Calculated properties

rocksalt LuTe in Fm$\bar{3}$m, No. 225
functional: DFT (PBE)
cell volume per atom: 27.6 Å^3/atom
expt.: volume = 26.48 Å³/atom (diffraction)